Crystal & Symmetry & Case & measured & Theory & Remark & Result \\
\hline
Zn7S4Se3 & Cm & neutral S vacancy (site 1 of 4), 28-atom cell & - & DD-RSH-CAM & - & calculated widest gap near the Fermi level 3.015 eV; calculated gap between filled and empty levels 3.015 eV \\
Ag$_2$Cl$_6$Hf & - & 2D sheet & - & hybrid DFT (HSE06) & - & calculated widest gap near the Fermi level 4.139 eV; calculated gap between filled and empty levels 4.139 eV \\
rhombohedral AsGa$_6$In$_2$P$_7$ & R3m & silicon substituting for gallium (Si$_{Ga}$) (site 5 of 6), 1-in-18 replacement & - & TM & doubtful & calculated widest gap near the Fermi level 0.470 eV \\
CdZnSeTe & Cc & In substituting for Zn, 1 in 8 & - & hybrid DFT (HSE06) & doubtful: the k-mesh, or the interpolation on it, may be too coarse & calculated widest gap near the Fermi level 1.283 eV \\
rhombohedral FeLa$_2$LiO$_6$ & R$\bar{3}$ & chromium substituting for iron (Cr$_{Fe}$), 1-in-4 replacement & - & EV93 & not the ground state; doubtful & calculated widest gap near the Fermi level 0.793 eV \\
trigonal Al$_4$In$_2$N$_3$P$_3$ & P3m1 & - & - & ωB97X & - & calculated widest gap near the Fermi level 4.790 eV; calculated gap between filled and empty levels 4.790 eV \\
monoclinic Cd$_5$Mg$_2$STe$_6$ & Cm & bromine substituting for tellurium (Br$_{Te}$) (site 5 of 6), 1-in-12 replacement & - & hybrid DFT (HSE06) & - & calculated widest gap near the Fermi level 1.408 eV; calculated gap between filled and empty levels 0.000 eV \\
perovskite LaNO$_2$Zr & - & neutral interstitial oxygen (O$_{i}$), 40-atom host supercell & undoped LaNO2Zr (Pnma): band gap 2.8 eV & r2SCAN+D3(BJ) & - & calculated widest gap near the Fermi level 2.134 eV; calculated gap between filled and empty levels 2.134 eV \\
ferroelectric LiNbO3 & R3c & Re substituting for Li, 1 in 14 & undoped LiNbO3 (R3c): band gap 4.19 eV (ultraviolet reflectivity) & HSE12s & - & calculated widest gap near the Fermi level 2.537 eV; calculated gap between filled and empty levels 2.208 eV \\
InGaSTe & - & sheet & - & HISS & - & calculated widest gap near the Fermi level 2.670 eV; calculated gap between filled and empty levels 2.670 eV \\
rhombohedral B$_2$CoGaO$_6$ & R$\bar{3}$ & - & - & DFT (r2SCAN) & - & calculated widest gap near the Fermi level 2.180 eV; calculated gap between filled and empty levels 2.180 eV \\
monoclinic Al$_{11}$O$_{18}$Rh & Cm & short dopant–dopant distance & - & DD-RSH-CAM & - & calculated widest gap near the Fermi level 7.486 eV; calculated gap between filled and empty levels 7.486 eV \\
triclinic F$_5$Li$_3$OV & P1 & neutral lithium vacancy (Vac$_{Li}$) (site 2 of 3), 30-atom host supercell & - & DD-RSH-CAM & doubtful & calculated widest gap near the Fermi level 5.473 eV \\
trigonal CdTe$_2$Zn & P3m1 & indium substituting for cadmium (In$_{Cd}$) (site 2 of 3), 11.1% In doping & - & DFT-PBEsol & - & calculated widest gap near the Fermi level 0.584 eV; calculated gap between filled and empty levels 0.000 eV \\
hexagonal zinc(II) sulfide & - & rhodium substituting for zinc (Rh$_{Zn}$), 1-in-18 replacement & undoped ZnS (2H, P63mc): band gap 3.91 eV (2 K, gap at Gamma) & DFT-PBEsol & doubtful & calculated widest gap near the Fermi level 0.699 eV \\
K3ReC4N4O2 & P-1 & neutral N-on-C antisite (site 1 of 2), 28-atom cell & - & DFT-PBEsol & - & calculated widest gap near the Fermi level 1.929 eV; calculated gap between filled and empty levels 0.448 eV \\